Crystal	Symmetry	Case	Method	Remark	Result	experiment
ordered Ta<sub>0.5</sub>Nb<sub>0.5</sub>PtPd<sub>4</sub>	C2/m, #12	+1.5% axial strain in the [100] direction	mBEEF	-	density of states within about 0.4 eV of the Fermi energy 0.632 states/eV per atom	-
Sc<sub>3</sub>Ni<sub>6</sub>Zn<sub>2</sub>In	Immm, #71	-	DFT-HSE06	-	density of states within about 0.4 eV of the Fermi energy 0.503 states/eV per atom; energy of mixing ΔE<sub>mix</sub> (reference states: ScNi<sub>2</sub>In and ScNi<sub>2</sub>Zn, both in space group Fm-3m) 8.401 meV per atom	-
BaRaSe<sub>2</sub>	Pmmm, #47	superlattice, 3/3 stacking	GAM	-	static ε<sub>r</sub> 15.2	-
RhPt<sub>2</sub>Zn	Cmmm, #65	(001) in-plane biaxial strain of -4.5%	HSEsol	-	theoretical electronic band gap 0.00 eV	-
ZrHfAlC	P-3m1, #164	-	DFT-PBEsol	-	density of states within about 0.2 eV of the Fermi energy 0.320 states/eV per atom; isotropic shear modulus μ (Hill approximation) 104.0 GPa; VRH-averaged elastic modulus E 249.1 GPa; elastic stiffness constant C<sub>11</sub> 288.6 GPa; elastic stiffness constant C<sub>12</sub> 67.93 GPa; elastic stiffness constant C<sub>13</sub> 69.02 GPa	-
SrHN	I4mm, #107	-	WC	-	formation enthalpy -0.95 eV/atom	-
Mo<sub>6</sub>RuNi	Pm-3, #200	-	DFT-PBEsol	-	incompressibility 280 GPa	-
CuTa<sub>2</sub>Sb<sub>3</sub>	P-4m2, #115	-	DFT (LDA)	-	density of states within about 0.2 eV of the Fermi energy 0.541 states/eV per atom; isotropic shear modulus μ (Hill approximation) 85.52 GPa; VRH-averaged elastic modulus E 215.2 GPa; elastic stiffness constant C<sub>11</sub> 218.0 GPa; elastic stiffness constant C<sub>12</sub> 115.1 GPa; elastic stiffness constant C<sub>13</sub> 99.66 GPa	-
Cu3AsS4	P-43m	-	SOGGA	-	volume per atom 17.6 A^3/atom	Cu3AsS4 (Pmn21): volume = 18.27 Å³/atom (diffraction)
ordered Sn<sub>0.5</sub>Ge<sub>0.5</sub>S<sub>0.25</sub>Te<sub>0.5</sub>Se<sub>0.25</sub>	Pm, #6	-	DFT (LDA)	-	volume per atom 25.4 A^3/atom	-
NiCuZnAl	P4mm, #99	-	PET-OMat-S (machine-learned potential)	-	incompressibility 131 GPa	-
RhAgCu<sub>4</sub>	P4/mmm, #123	-	PET-OMAD-S (machine-learned potential)	without LO-TO splitting	top zone-centre optical mode 250 cm⁻¹	-
Pt9Cd2In	P-3m1	-	PET-OMAD-S (machine-learned potential)	-	isotropic shear modulus μ (Hill approximation) 56.93 GPa; VRH-averaged elastic modulus E 155.7 GPa; frequency of the highest optical mode at Γ in the computed cell 186.3 cm⁻¹; energy of mixing ΔE<sub>mix</sub> (reference states: Pt<sub>3</sub>In and Pt<sub>3</sub>Cd, both in space group Pm-3m) 2.562 meV per atom; polycrystalline Poisson's ratio ν (Hill average) 0.368; longitudinal wave velocity of the polycrystalline aggregate 3.849 km/s	-
Mo<sub>3</sub>TiC<sub>4</sub>	Cmmm, #65	-	MACE-MPA-0 (machine-learned potential)	-	isotropic shear modulus μ (Hill approximation) 160.4 GPa; VRH-averaged elastic modulus E 415.4 GPa; polycrystalline Poisson's ratio ν (Hill average) 0.295; longitudinal wave velocity of the polycrystalline aggregate 8.458 km/s; isotropic aggregate V<sub>S</sub> 4.561 km/s; elastic-constant Debye temperature T<sub>D</sub> 696.0 K	-
BaTiTa<sub>2</sub>O<sub>8</sub>	P-3m1, #164	-	HSE06+BSE	-	binding energy E<sub>bind</sub> of the lowest momentum-direct exciton 1.022 eV; refractive index at 589 nm including excitonic effects 2.049	-
ordered CsYMg<sub>0.5</sub>Cd<sub>0.5</sub>Se<sub>3</sub>	Amm2, #38	-	DFT (LDA)	-	theoretical electronic band gap 2.33 eV	-
Ge6SSeTe4	P3m1	-1% biaxial strain in the (0001) plane	r2SCAN+rVV10	-	cell length a 4.028 Å; c 21.45 Å; volumetric mass density 5.826 g/cc; mean NN distance 2.721 Å; shortest center-to-vertex distance in the Te coordination polyhedron 2.773 Å; longest center-to-vertex distance in the Te coordination polyhedron 2.778 Å	-
SrPb<sub>2</sub>O<sub>2</sub>Cl<sub>2</sub>	C2/m, #12	-	vdW-DF-cx	without LO-TO splitting	top zone-centre optical mode 414 cm⁻¹	-
ordered Ba<sub>0.5</sub>Ca<sub>0.5</sub>ZnAg	P-3m1, #164	-	DFT-PBEsol	-	polycrystalline Poisson's ratio ν (Hill average) 0.352; longitudinal wave velocity of the polycrystalline aggregate 3.201 km/s; isotropic aggregate V<sub>S</sub> 1.531 km/s; elastic-constant Debye temperature T<sub>D</sub> 176.9 K	-
Rb<sub>2</sub>MgSiSe<sub>4</sub>	I-42m, #121	-	DFT-r2SCAN	-	volume per atom 28.8 A^3/atom	-
ordered Ga<sub>0.75</sub>Al<sub>0.25</sub>N	I-42m, #121	-3% axial strain in the [001] direction	B1WC	-	theoretical min. direct gap 3.498 eV	Ga0.75Al0.25N (alloy, P63mc): band gap = 3.95 eV (film, 106 nm, 300 K, spectroscopic ellipsometry)
Mn<sub>2</sub>RhB<sub>2</sub>	Cmmm, #65	-	DFT-r2SCAN	-	density of states within about 0.2 eV of the Fermi energy 0.370 states/eV per atom; degree of spin polarisation around E<sub>F</sub> 23.78 %; highest spin magnetic moment among all atomic sites 3.098 μ_B	-
IrNiSn<sub>4</sub>	P4/mmm, #123	-	DFT-r2SCAN	-	density of states within about 0.2 eV of the Fermi energy 0.292 states/eV per atom; orientationally averaged unscreened plasma frequency 5.058 eV; Drude plasma frequency for light polarized in the basal plane 5.254 eV; Drude ħω_p (c-axis component) 4.642 eV; direction-averaged ρλ 17.34 10⁻¹⁶ Ω m²; bulk resistivity × MFP, basal plane 15.89 10⁻¹⁶ Ω m²	-
ordered Zr<sub>0.5</sub>Ti<sub>0.5</sub>N	R-3m, #166	-	PET-OMat-S (machine-learned potential)	-	relative total energy (P-6m2 phase taken as zero) -88.89 meV per atom	-